Relaxed structures from a DFT study of Ni on Zn's site in ZnS (F-43m)

They can include metastable forms and reference structures, such as a clean host or a free molecule. Learned potentials proposed many of the starting structures, and made any amorphous part.

A periodic cell (NiS27Zn26, charge -2), relaxed in HSE06:
54
Lattice="-8.0852 0 8.0852 0 8.0852 8.0852 -8.0852 8.0852 0" pbc="T T T"
S -4.041 4.031 4.038
S -6.728 6.729 4.025
S -9.421 9.426 4.029
Zn -5.39 5.4 5.392
Zn -8.077 8.079 5.365
Zn -10.766 10.772 5.388
S -6.722 4.015 6.724
S -9.429 6.72 6.731
S -4.025 6.732 6.734
S -12.133 9.43 6.727
S -6.721 9.43 6.72
S -9.423 12.122 6.731
Ni -8.079 0.011 8.076
Zn -8.073 5.36 8.073
Zn -10.796 8.084 8.076
Zn -5.368 8.082 8.078
Zn -13.524 10.721 8.143
Zn -8.074 10.793 8.079
Zn -10.717 13.527 8.131
S -9.425 4.027 9.428
S -12.126 6.725 9.425
S -6.729 6.72 9.431
S -14.889 9.349 9.354
S -9.431 9.427 9.431
S -4.024 9.422 9.424
S -12.118 12.121 9.413
S -6.728 12.129 9.428
S -9.363 14.881 9.363
Zn -13.522 8.144 10.714
Zn -16.103 10.722 10.713
Zn -8.135 13.529 10.719
Zn -10.718 16.117 10.721
Zn -10.768 5.393 10.768
Zn -8.074 8.087 10.794
Zn -10.793 10.792 10.794
Zn -5.389 10.769 10.762
Zn -13.456 13.453 10.788
S -9.42 6.726 12.125
S -12.12 9.404 12.125
S -6.724 9.429 12.136
S -14.834 12.118 12.119
S -9.413 12.119 12.122
S -12.118 14.822 12.118
Zn -13.447 10.797 13.447
Zn -10.711 8.144 13.523
Zn -8.145 10.719 13.526
Zn -16.108 13.527 13.523
Zn -10.788 13.454 13.455
Zn -13.52 16.111 13.521
S -12.115 12.117 14.834
S -9.35 9.346 14.893
S -14.88 14.88 14.881
Zn -10.712 10.722 16.102
Zn -13.522 13.527 16.106

A periodic cell (NiS27Zn26, charge +2), relaxed in HSE06:
54
Lattice="-8.0852 0 8.0852 0 8.0852 8.0852 -8.0852 8.0852 0" pbc="T T T"
Zn -5.4 5.425 0.037
Zn -2.725 0.075 2.708
Zn -2.684 5.314 2.668
Zn -8.05 5.425 2.689
Zn -8.11 10.766 2.73
Zn -5.316 7.991 2.771
S -4.051 4.008 4.036
S -6.728 6.708 4.079
S -9.432 9.41 4.064
Zn -2.784 7.999 5.301
Zn -5.38 0.075 5.36
Zn -2.692 2.717 5.395
Zn -5.418 5.314 5.403
Zn -10.777 5.398 5.394
Zn -0.056 5.425 5.381
Zn -8.081 8.069 5.415
Zn -5.415 10.775 5.395
S -9.433 6.716 6.74
S -4.093 6.711 6.713
S -12.109 9.41 6.739
S -6.748 9.428 6.734
S -9.427 12.144 6.745
S -6.776 3.953 6.76
Zn -2.704 5.427 8.029
Ni -8.092 0.174 8.079
Zn -8.095 5.375 8.076
Zn -10.758 8.069 8.09
Zn -5.431 8.07 8.066
Zn -13.446 10.762 8.062
Zn -8.093 10.772 8.078
Zn -2.745 10.767 8.087
S -9.333 14.976 9.321
S -9.411 3.954 9.396
S -12.094 6.707 9.442
S -6.757 6.715 9.414
S -14.816 9.225 9.446
S -9.438 9.429 9.422
S -4.077 9.413 9.415
S -12.12 12.142 9.423
S -6.76 12.145 9.412
Zn -8.105 8.07 10.74
Zn -5.412 5.4 10.758
Zn -10.778 10.774 10.755
Zn -5.411 10.804 10.759
S -9.458 6.711 12.078
S -12.138 9.446 12.119
S -6.756 9.414 12.094
S -14.831 12.142 12.137
S -9.447 12.142 12.098
S -12.136 14.82 12.121
Zn -8.084 10.77 13.422
S -9.457 9.24 14.795
S -12.157 12.141 14.812
S -14.938 14.976 14.921

A periodic cell (NiS27Zn26, charge +2, net moment 2 μB), relaxed in HSE06:
54
Lattice="-8.0852 0 8.0852 0 8.0852 8.0852 -8.0852 8.0852 0" pbc="T T T"
Zn -2.697 2.709 0.028
Zn -5.375 5.383 0.027
Zn -2.719 0.052 2.718
Zn -5.388 2.707 2.698
Zn -0.028 2.712 2.7
Zn -8.059 5.383 2.711
Zn -2.702 5.398 2.703
Zn -5.384 8.075 2.7
S -4.043 4.034 4.044
S -6.742 6.739 4.049
S -9.426 9.429 4.051
Zn -5.367 0.052 5.367
Zn -8.059 2.709 5.388
Zn -2.696 2.707 5.387
Zn -10.775 5.397 5.395
Zn -5.384 5.399 5.383
Zn -0.029 5.382 5.375
Zn -8.088 8.095 5.404
Zn -2.696 8.075 5.388
S -6.735 4.048 6.736
S -9.432 6.727 6.739
S -4.05 6.739 6.742
S -12.118 9.432 6.743
S -6.736 9.428 6.739
S -9.431 12.117 6.74
Zn -5.385 2.71 8.056
Zn -8.084 5.404 8.085
Zn -2.711 5.384 8.055
Zn -10.768 8.096 8.082
Zn -5.404 8.094 8.089
Zn -8.085 10.782 8.084
Ni -8.081 16.125 8.089
S -9.433 4.051 9.435
S -12.119 6.736 9.429
S -6.738 6.727 9.434
S -14.878 9.378 9.378
S -9.431 9.429 9.432
S -4.051 9.431 9.427
S -12.13 12.121 9.431
S -6.739 12.117 9.432
S -9.411 14.857 9.411
Zn -5.394 5.398 10.775
Zn -8.082 8.096 10.767
Zn -10.777 10.788 10.777
S -9.426 6.738 12.121
S -12.126 9.43 12.131
S -6.742 9.431 12.121
S -14.822 12.122 12.124
S -9.432 12.119 12.132
S -12.127 14.814 12.129
Zn -13.479 10.79 13.479
S -12.123 12.12 14.825
S -14.844 14.857 14.845
S -9.373 9.374 14.883

A periodic cell (NiS27Zn26, charge +2), relaxed in DD-RSH-CAM:
54
Lattice="-8.0852 0 8.0852 0 8.0852 8.0852 -8.0852 8.0852 0" pbc="T T T"
Zn -2.701 0.017 2.687
Zn -2.687 5.352 2.682
Zn -5.359 8.042 2.723
Zn -8.064 10.762 2.706
S -4.05 4.01 4.036
S -6.747 6.702 4.048
S -9.435 9.415 4.05
Zn -2.747 8.047 5.346
Zn -2.696 2.698 5.393
Zn -5.415 5.35 5.39
Zn -8.088 8.079 5.389
Zn -5.4 10.79 5.391
S -6.764 3.984 6.73
S -9.432 6.707 6.733
S -4.072 6.705 6.724
S -12.126 9.408 6.739
S -6.75 9.422 6.733
S -9.44 12.128 6.734
Ni -8.096 0.105 8.076
Zn -13.497 5.424 8.075
Zn -8.094 5.366 8.078
Zn -2.69 5.423 8.079
Zn -10.775 8.075 8.08
Zn -5.412 8.078 8.073
Zn -13.48 10.761 8.085
Zn -8.094 10.794 8.077
Zn -2.714 10.765 8.068
S -9.425 3.984 9.425
S -12.114 6.704 9.432
S -6.754 6.71 9.421
S -9.439 9.422 9.421
S -4.062 9.409 9.418
S -12.137 12.12 9.415
S -6.747 12.128 9.421
S -9.41 14.877 9.387
S -14.793 9.366 9.47
Zn -8.105 13.509 10.747
Zn -5.396 5.397 10.771
Zn -8.101 8.081 10.766
Zn -10.788 10.79 10.761
Zn -5.407 10.785 10.763
S -9.441 6.706 12.11
S -12.138 9.434 12.117
S -6.752 9.415 12.105
S -14.829 12.13 12.136
S -9.445 12.133 12.102
S -12.138 14.821 12.119
Zn -8.127 10.765 13.445
Zn -8.083 5.426 13.493
Zn -5.402 8.102 13.467
Zn -10.794 13.484 13.465
S -9.485 9.376 14.767
S -12.138 12.123 14.823
S -14.862 14.878 14.856

A periodic cell (NiS27Zn26, charge +1, net moment 3 μB), relaxed in DD-RSH-CAM with forces of up to 0.11 eV/Å left:
54
Lattice="-8.0852 0 8.0852 0 8.0852 8.0852 -8.0852 8.0852 0" pbc="T T T"
Zn -2.716 0.038 2.716
Zn -5.394 2.719 2.692
Zn -8.091 5.397 2.709
S -4.042 4.048 4.043
S -6.739 6.74 4.043
S -9.429 9.439 4.048
Zn -5.368 0.038 5.369
Zn -8.088 2.691 5.408
Zn -2.691 2.719 5.394
Zn -10.774 5.393 5.396
Zn -5.392 5.404 5.391
Zn -8.085 8.094 5.393
S -6.739 4.038 6.74
S -9.431 6.736 6.74
S -4.042 6.739 6.74
S -12.121 9.439 6.741
S -6.739 9.435 6.74
S -9.429 12.141 6.742
Zn -10.763 2.691 8.084
Zn -5.407 2.692 8.087
Zn -13.46 5.396 8.081
Zn -8.085 5.398 8.085
Zn -2.709 5.398 8.09
Zn -10.777 8.094 8.086
Zn -5.393 8.094 8.085
Zn -8.085 10.792 8.085
Ni -8.083 16.081 8.086
S -9.43 4.038 9.432
S -12.127 6.74 9.431
S -6.738 6.736 9.432
S -14.862 9.395 9.393
S -9.43 9.435 9.431
S -4.048 9.439 9.431
S -12.134 12.113 9.432
S -6.74 12.14 9.43
S -9.469 14.822 9.471
Zn -8.083 2.692 10.764
Zn -10.779 5.404 10.779
Zn -5.395 5.394 10.774
Zn -13.488 8.102 10.767
Zn -8.085 8.094 10.777
Zn -10.782 10.781 10.783
S -9.43 6.74 12.129
S -12.127 9.418 12.128
S -6.74 9.439 12.123
S -14.823 12.113 12.121
S -9.43 12.113 12.136
S -12.127 14.808 12.128
Zn -8.08 5.397 13.461
Zn -10.767 8.102 13.489
Zn -13.473 10.781 13.474
S -12.119 12.113 14.825
S -14.783 14.82 14.785
S -9.392 9.394 14.865

A periodic cell (NiS27Zn26, net moment 2 μB), relaxed in DD-RSH-CAM with forces of up to 0.12 eV/Å left:
54
Lattice="-8.0852 0 8.0852 0 8.0852 8.0852 -8.0852 8.0852 0" pbc="T T T"
Zn -8.085 5.403 2.686
Zn -2.69 5.374 2.693
Zn -10.767 8.083 2.684
Zn -5.364 8.064 2.719
Zn -8.075 10.777 2.705
S -4.041 4.029 4.047
S -9.428 9.424 4.046
S -6.733 6.726 4.051
Zn -10.785 5.399 5.387
Zn -5.393 5.375 5.396
Zn -13.484 8.08 5.402
Zn -8.081 8.082 5.394
Zn -2.722 8.062 5.359
Zn -10.774 10.778 5.396
S -6.737 4.019 6.742
S -9.431 6.73 6.742
S -4.046 6.726 6.738
S -12.126 9.426 6.741
S -6.735 9.431 6.739
S -9.43 12.131 6.741
Ni -8.102 0.093 8.072
Zn -13.485 5.404 8.083
Zn -8.083 5.383 8.084
Zn -10.779 8.084 8.088
Zn -5.393 8.082 8.084
Zn -13.463 10.778 8.098
Zn -8.083 10.787 8.085
Zn -2.713 10.789 8.083
Zn -10.764 13.494 8.091
S -9.426 4.024 9.433
S -12.119 6.723 9.435
S -6.741 6.729 9.434
S -9.43 9.432 9.431
S -4.044 9.425 9.432
S -12.121 12.137 9.431
S -6.735 12.129 9.434
S -9.4 14.843 9.414
S -14.785 9.418 9.47
Zn -5.386 5.396 10.784
Zn -8.087 8.085 10.779
Zn -10.778 10.788 10.775
Zn -5.392 10.779 10.778
S -9.429 6.722 12.123
S -12.13 9.445 12.13
S -6.736 9.425 12.129
S -14.828 12.137 12.131
S -9.436 12.138 12.12
S -12.125 14.835 12.126
Zn -13.482 10.792 13.478
Zn -8.091 10.79 13.454
Zn -16.162 13.493 13.494
S -9.489 9.451 14.765
S -12.133 12.135 14.823
S -14.843 14.847 14.858

A periodic cell (NiS27Zn26, charge -1, net moment 1 μB), relaxed in DD-RSH-CAM with forces of up to 0.12 eV/Å left:
54
Lattice="-8.0852 0 8.0852 0 8.0852 8.0852 -8.0852 8.0852 0" pbc="T T T"
S -4.041 4.034 4.043
S -6.734 6.73 4.038
S -9.43 9.433 4.033
Zn -5.39 5.394 5.39
Zn -8.083 8.088 5.376
Zn -10.785 10.765 5.389
S -6.733 4.038 6.736
S -9.433 6.736 6.737
S -4.036 6.729 6.736
S -12.143 9.429 6.742
S -6.733 9.432 6.734
S -9.44 12.112 6.729
Ni -8.082 0.049 8.083
Zn -8.085 5.384 8.086
Zn -10.795 8.088 8.087
Zn -5.375 8.089 8.083
Zn -13.495 10.773 8.12
Zn -8.085 10.79 8.086
Zn -10.75 13.498 8.104
S -9.436 4.039 9.438
S -12.135 6.731 9.436
S -6.733 6.736 9.434
S -14.818 9.435 9.439
S -9.436 9.43 9.438
S -4.029 9.432 9.433
S -12.121 12.136 9.428
S -6.728 12.114 9.441
S -9.415 14.824 9.419
Zn -10.781 5.397 10.779
Zn -13.496 8.114 10.761
Zn -8.086 8.088 10.794
Zn -16.139 10.773 10.761
Zn -10.79 10.792 10.79
Zn -5.388 10.766 10.783
Zn -13.466 13.474 10.79
Zn -8.105 13.497 10.753
Zn -10.748 16.144 10.75
S -9.435 6.73 12.134
S -12.125 9.424 12.129
S -6.739 9.43 12.142
S -14.828 12.133 12.134
S -9.428 12.134 12.124
S -12.125 14.832 12.126
Zn -10.758 8.114 13.497
Zn -13.465 10.792 13.466
Zn -8.118 10.773 13.495
Zn -16.15 13.497 13.502
Zn -10.79 13.475 13.467
Zn -13.505 16.139 13.504
S -9.434 9.434 14.82
S -12.13 12.132 14.829
S -14.838 14.821 14.838
Zn -10.758 10.771 16.138
Zn -13.503 13.497 16.149

A periodic cell (NiS27Zn26, charge -2), relaxed in DD-RSH-CAM:
54
Lattice="-8.0852 0 8.0852 0 8.0852 8.0852 -8.0852 8.0852 0" pbc="T T T"
S -4.041 4.032 4.038
S -6.726 6.729 4.025
S -9.423 9.429 4.029
Zn -5.389 5.399 5.391
Zn -8.076 8.079 5.363
Zn -10.767 10.773 5.387
S -6.721 4.016 6.722
S -9.429 6.722 6.731
S -4.025 6.731 6.731
S -12.133 9.432 6.726
S -6.722 9.43 6.72
S -9.424 12.124 6.729
Ni -8.079 0.013 8.076
Zn -8.073 5.358 8.073
Zn -10.797 8.083 8.076
Zn -5.366 8.082 8.077
Zn -13.527 10.719 8.142
Zn -8.074 10.794 8.078
Zn -10.715 13.529 8.13
S -9.427 4.028 9.43
S -12.127 6.724 9.427
S -6.729 6.721 9.431
S -14.891 9.349 9.351
S -9.431 9.428 9.431
S -4.024 9.425 9.426
S -12.118 12.121 9.408
S -6.727 12.13 9.429
S -9.364 14.881 9.362
Zn -13.525 8.142 10.711
Zn -16.105 10.719 10.711
Zn -8.134 13.531 10.717
Zn -10.716 16.117 10.719
Zn -10.769 5.392 10.769
Zn -8.075 8.086 10.796
Zn -10.794 10.791 10.796
Zn -5.389 10.77 10.763
Zn -13.456 13.452 10.789
S -9.423 6.725 12.126
S -12.12 9.397 12.125
S -6.723 9.431 12.136
S -14.839 12.118 12.119
S -9.407 12.119 12.122
S -12.118 14.828 12.118
Zn -13.446 10.796 13.447
Zn -10.708 8.141 13.526
Zn -8.143 10.716 13.529
Zn -16.109 13.529 13.525
Zn -10.788 13.453 13.455
Zn -13.522 16.111 13.523
S -12.115 12.117 14.839
S -9.348 9.346 14.896
S -14.88 14.881 14.881
Zn -10.71 10.719 16.104
Zn -13.524 13.529 16.107

A periodic cell (NiS27Zn26, charge +2, net moment 2 μB), relaxed in DD-RSH-CAM:
54
Lattice="-8.0852 0 8.0852 0 8.0852 8.0852 -8.0852 8.0852 0" pbc="T T T"
Zn -2.716 0.041 2.716
Zn -5.395 2.721 2.69
Zn -8.09 5.4 2.71
S -4.042 4.044 4.043
S -6.738 6.738 4.041
S -9.428 9.435 4.048
Zn -5.369 0.041 5.37
Zn -8.088 2.694 5.409
Zn -2.69 2.721 5.395
Zn -10.774 5.396 5.397
Zn -5.39 5.409 5.39
Zn -8.084 8.097 5.393
S -6.738 4.036 6.739
S -9.431 6.734 6.74
S -4.041 6.737 6.739
S -12.121 9.436 6.742
S -6.738 9.432 6.739
S -9.428 12.137 6.743
Zn -10.762 2.694 8.083
Zn -5.407 2.695 8.088
Zn -13.46 5.4 8.081
Zn -8.085 5.402 8.085
Zn -2.709 5.401 8.09
Zn -10.777 8.097 8.087
Zn -5.393 8.097 8.084
Zn -8.085 10.794 8.085
Ni -8.083 16.082 8.086
S -9.431 4.036 9.433
S -12.128 6.737 9.432
S -6.738 6.733 9.432
S -14.862 9.39 9.393
S -9.431 9.432 9.432
S -4.048 9.435 9.43
S -12.134 12.109 9.432
S -6.742 12.137 9.429
S -9.471 14.818 9.473
Zn -8.082 2.695 10.763
Zn -10.78 5.409 10.781
Zn -5.395 5.397 10.774
Zn -13.488 8.108 10.768
Zn -8.086 8.097 10.777
Zn -10.783 10.785 10.784
S -9.431 6.737 12.13
S -12.127 9.414 12.129
S -6.741 9.435 12.123
S -14.823 12.11 12.121
S -9.431 12.109 12.136
S -12.127 14.805 12.128
Zn -8.08 5.401 13.462
Zn -10.766 8.107 13.489
Zn -13.472 10.785 13.473
S -12.119 12.109 14.825
S -14.782 14.817 14.784
S -9.392 9.389 14.864
